Q: What does r2SCAN give for In$_3$VO$_6$(11-23) surface [R-3, No. 148]?
A: The γ$_{surf}$ is 1.16 J m-2.

Q: What does r2SCAN+rVV10 give for a neutral aluminum monovacancy (VAl) in Al$_5$Sb$_3$Te$_3$ [Pmm2, No. 25] (Al-rich limit)?
A: The energy of formation is 2.15 eV.

Task: estimate the r2SCAN+rVV10 result for Ba$_4$Zr$_3$O$_{10}$ [I4/mmm, No. 139].
Answer: enthalpy of formation -3.59 eV per atom

Task: estimate the r2SCAN+rVV10 result for CaSn$_2$F$_6$ [P-1, No. 2].
Answer: compression modulus 28 GPa

Task: estimate the r2SCAN result for Ho$_4$Au$_{16}$H [P4/m, No. 83] (spin-unpolarized).
Answer: volume per atom 18.1 Å³/atom

Task: estimate the r2SCAN+U result for NiTeO$_4$ [P2$_1$/c, No. 14].
Answer: elongation of the equilibrium crystal shape 1.542, flatness of the Wulff polyhedron 1.04, surface area fraction of the dominant form on the equilibrium crystal shape 39 %, average surface energy γ$_{avg}$ of the Wulff particle 1.27 J m-2, energy of formation for a particle 5 nanometres in size -1.104 eV per atom and Wadell sphericity of the Wulff polyhedron 0.90

Measurements on SrO (Fm-3m) find a density of 5.1 g/cm³ (cubic, 298 K) and a cohesive energy of 239.8 kcal/mol (atomization energy per formula unit).
Task: estimate the r2SCAN+rVV10 result for rocksalt SrO.
Answer: mass density 5.07 g/cm^3 and atomisation energy per atom 5.44 eV per atom

Q: What does a search for surface states (r2SCAN) give for normal spinel Mg$_2$SnO$_4$ (remark: may differ on a face or cut of like energy; a learned potential puts a cut that couldn't be used 0.15 J/m² lower)?
A: The calculated intrusion of empty surface bands into the bulk gap is 0.00 eV, the calculated energy by which filled surface states extend into the bandgap is 1.40 eV and the calculated total in-gap energy width of surface states is 1.40 eV.

Q: What does r2SCAN give for Ru3Ir7 [C2/m]?
A: The volume per atom is 14.0 Å³/atom.

Experimentally, CaAl2Si2 (P-3m1) has a volume of 21.11 Å³/atom (diffraction).
Q: What does r2SCAN give for CaAl$_2$Si$_2$ [I4/mmm, No. 139]?
A: The volume per atom is 18.9 Å³/atom.

Task: estimate the r2SCAN result for Ti$_5$Al$_2$ [C2/m, No. 12].
Answer: calculated energy band gap 0.00 eV

Task: estimate the r2SCAN, against HSE06's band edges result for an iridium atom occupying a germanium lattice site (IrGe) in alpha-Ga$_4$GeO$_8$.
Answer: defect donor level below the conduction band edge 2.18 eV, acceptor ionization energy ΔE$_A$ from the valence band edge 3.58 eV and deepest defect level measured from the nearest band edge 2.07 eV

Task: estimate the r2SCAN result for Al48SnGe11O96 [C2/m].
Answer: mass density 4.01 g/cm^3, E$_{hull}$ (compound itself excluded from the hull) 19 meV/atom and atomisation energy per atom 6.10 eV per atom

Q: What does r2SCAN give for interstitial He in CaGd4O7 [P-1]?
A: The E$_b$ of one added He atom is -0.60 eV, the relaxation volume of one He interstitial is 2.1 Å3 and the change in total magnetic moment of the cell on adding one He atom is 0.00 Bohr magnetons.

Q: What does a hybrid's calculation of manganese's light (HSE06 ΔSCF on r2SCAN+U's structure, scaled to measurement) give for Mg$_3$Sn$_2$O$_7$ [Cmc2$_1$, No. 36]?
A: The photon energy of Mn(II) emission is 1.881 eV.

Q: What does r2SCAN give for CaNi$_2$Si$_2$ [I4/mmm, No. 139]?
A: The minimum site-exchange energy of two unlike atoms is 1.76 eV.

Q: What does r2SCAN give for Mn$_6$Co$_5$Ga [Cm, No. 8]?
A: The volume per atom is 11.9 Å³/atom.

When InN (F-43m) is measured, the band gap is 0.61 eV (zincblende, direct).
Task: estimate the HSE06 result for InN [F-43m].
Answer: calculated smallest direct gap 0.47 eV and calculated band-gap energy (incl. SOC) 0.47 eV

Task: estimate the r2SCAN+rVV10 result for ScIn$_2$Zr$_2$Te$_6$ [Cm, No. 8] (spin-unpolarized).
Answer: calculated energy band gap 0.00 eV

Q: What does HSE06 give for Y$_2$Si$_3$O$_3$N$_4$ [P-42$_1$m, No. 113]?
A: The calculated smallest direct gap is 4.80 eV.

Task: estimate the r2SCAN result for CdCN$_2$ [R-3m, No. 166].
Answer: net spin moment 0.00 μB/atom

Task: estimate the r2SCAN result for Ba$_3$MgTaNbO$_9$(01-12) surface [P3m1, No. 156].
Answer: γ$_{surf}$ 1.00 J m-2

Experiment gives Bi4O7 (P-1) a bulk modulus of 101 GPa (synchrotron powder XRD in a diamond anvil cell).
Q: What does r2SCAN give for Bi4O7 [P-1]?
A: The compression modulus is 80 GPa.

Task: estimate the PBEsol result for CaLa$_8$Sc$_7$O$_{24}$ [P-1, No. 2].
Answer: compression modulus 156 GPa

Task: estimate the r2SCAN result for HfZr$_3$(10-12) surface [P6$_3$/mmc, No. 194].
Answer: electron work function 3.51 eV

Task: estimate the r2SCAN result for Mg$_{14}$CdSn [P-6m2, No. 187].
Answer: enthalpy of formation -0.04 eV per atom

Q: What does r2SCAN+rVV10 give for Ti3NbPb2C2 [P3m1]?
A: The shear modulus G is 73 GPa and the E-modulus is 185 GPa.

Q: What does r2SCAN+rVV10 give for Ag$_3$BiTe$_4$ [P-1, No. 2]?
A: The calculated energy band gap is 0.00 eV.

In experiments on CuFeO2 (R-3m), the bulk modulus is 156 GPa (3-layer polytype, powder, high-pressure XRD to 10 GPa).
Q: What does r2SCAN+U+rVV10 give for rhombohedral CuFeO$_2$?
A: The compression modulus is 163 GPa.

Task: estimate the r2SCAN result for the (001) surface of Cu2MgO3 [Pmmn].
Answer: γ$_{surf}$ 0.82 J m-2

Task: estimate the the study of a defect (r2SCAN+rVV10, against HSE06's band edges, with one trapped carrier's self-interaction removed) result for an interstitial oxygen atom (O$_{\mathrm{i}}$) in AgZnInSe$_3$ [Cm, No. 8].
Answer: defect formation energy for a midgap Fermi level, minimized over the allowed atomic chemical potentials 1.76 eV and interstitial formation energy at mid-gap (elemental reference) -0.27 eV

Q: What does r2SCAN give for ThSiTe [I4/mmm, No. 139]?
A: The calculated energy band gap is 0.00 eV.